Calculated properties

rhombohedral NiGeSe3 (R-3) was studied in r²SCAN+rVV10, where its net magnetic moment μ equals 0.20 Bohr magnetons per atom.
Experimentally, PdCs2I2Cl4 (I4/mmm) has a volume of 33.15 Å³/atom (diffraction). tetragonal PdCs2I2Cl4 (I4/mmm) was studied in DFT-PBE, where its mean atomic volume equals 35.2 Å3/atom.
orthorhombic AlKICl3 (P2_12_12_1) was studied in DFT (r2SCAN), where its volumetric mass density equals 2.50 g/cm³, its decomposition energy (negative if stable) equals 8 meV atom⁻¹ and its E_coh equals 3.40 eV atom⁻¹.
Experiment gives BaTiO3 (R3m) a volume of 12.85 Å³/atom (diffraction). BaTiO3 (P-3m1) was studied in DFT (r2SCAN), where its mean atomic volume equals 13.3 Å3/atom.
Experimentally, Ag5Sr (P6/mmm) has a density of 8.16 g/cm³ (hexagonal). hexagonal Ag5Sr (P6/mmm) was studied in DFT (r2SCAN), where its volumetric mass density equals 8.02 g/cm³, its decomposition energy (negative if stable) equals -34 meV atom⁻¹, its E_coh equals 2.87 eV atom⁻¹ and its DOS(EF) equals 0.38 per eV per atom.
Within DFT (r2SCAN), Mg2AlTaO6 (R3) is found to have an enthalpy of formation of -3.12 eV atom⁻¹.
Within r²SCAN+rVV10, orthorhombic AuCa2N (Cmcm) is found to have an enthalpy of formation of -0.93 eV atom⁻¹.
Within DFT (r2SCAN), tetragonal MnLi4Cl6F (I-4m2) is found to have a volumetric mass density of 2.03 g/cm³, a decomposition energy (negative if stable) of 53 meV atom⁻¹ and an E_coh of 3.48 eV atom⁻¹.
P4S4 (Cmc21) was studied in r²SCAN+D4, where its net magnetic moment μ equals 0.00 Bohr magnetons per atom.
Within r²SCAN+rVV10, orthorhombic Mn2BaO3 (Immm) is found to have a volumetric mass density of 5.93 g/cm³ and an E_coh of 5.25 eV atom⁻¹.
Experiment gives Cs2Te (Pnma) a formation enthalpy of -361.42 kJ/mol, or -1.2486 eV/atom (solution calorimetry). Within DFT-PBE, orthorhombic cesium telluride (Pnma) is found to have an enthalpy of formation of -1.02 eV atom⁻¹.
rhombohedral MoCrO3 (R-3) was studied in r²SCAN+U, where its volumetric mass density equals 6.02 g/cm³ and its decomposition energy (negative if stable) equals 2 meV atom⁻¹.